DFT results

DFT-HSE06 run on ClRe3Se4 (P-1, no. 2) finished: calculated bandgap = 1.71 eV; vs experimental value: optical gap = 1.48 eV (photoluminescence)
DD-RSH-CAM with spin-orbit coupling run on B2Ba2F14Si (P1, no. 1) finished: calculated bandgap = 14.87 eV
DFT-r2SCAN run on CaNi2P4 (Fddd, no. 70) finished: calculated bandgap = 0.00 eV
B3LYP run on Dy2Ti2O7 (C2/m) (remark: 4f levels left out) finished: calculated bandgap = 5.86 eV
DFT-HSE06 run on CrMn2S3 (C2/c, no. 15) finished: calculated bandgap = 1.85 eV
DFT-PBEsol run on L21 AlCo2Ta finished: calculated bandgap = 0.00 eV
HSEsol run on AgBaP (P-6m2, no. 187) finished: calculated bandgap = 0.59 eV
DFT-HSE06 run on ZnGe2MoO8 (P2) finished: calculated bandgap = 3.57 eV
DFT-HSE06 run on AlO6TaTi (P21212, no. 18) finished: calculated bandgap = 4.21 eV
r2SCAN+rVV10 run on Ta2Bi2O (Cmmm) finished: calculated bandgap = 0.00 eV
DFT-HSE06 run on ErLiO2 (I41/amd, no. 141) (remark: 4f levels left out) finished: calculated bandgap = 5.84 eV
DFT-HSE06 run on Al6In5O18Sm (Pmc21, no. 26) (remark: 4f levels left out) finished: calculated bandgap = 4.28 eV
DFT-r2SCAN run on GaO4YZn (P-1, no. 2) finished: calculated bandgap = 2.92 eV
DFT-HSE06 run on MoO2F2 (P63) finished: calculated bandgap = 4.37 eV
DFT-HSE06 run on Bi2CuO4 (I4/mmm, no. 139) finished: calculated bandgap = 1.96 eV; vs experimental value: Bi2CuO4 (JCPDS 84-1969 phase, P4/ncc): band gap = 1.72 eV (powder, UV-vis diffuse reflectance)
DD-r2SCANH run on CaO4S (P-3, no. 147) finished: calculated bandgap = 10.53 eV
PBE0 run on hafnon (HfO4Si) finished: calculated bandgap = 8.01 eV; vs experimental value: HfO4Si (amorphous): band gap = 6.0 eV
r2SCAN+rVV10 run on AgSbTe3 (C2, no. 5) (remark: without spin-orbit coupling) finished: calculated bandgap = 0.13 eV
r2SCAN+rVV10 run on CuSn(OH)6 (P-1) finished: calculated bandgap = 1.04 eV
DFT-HSE06 run on BaPrInTiO6 (Pc) (remark: 4f levels left out) finished: calculated bandgap = 4.79 eV
DFT-r2SCAN run on InNb2O6 (C2/m, no. 12) finished: calculated bandgap = 0.00 eV
DFT-r2SCAN run on CoLa2NiO6 (R-3, no. 148) finished: calculated bandgap = 0.45 eV
r2SCAN+U run on InLaNiO6Ru (P2/c, no. 13) finished: calculated bandgap = 0.60 eV
HSE06+D3 run on PtS6SbV (P-1, no. 2) finished: calculated bandgap = 1.41 eV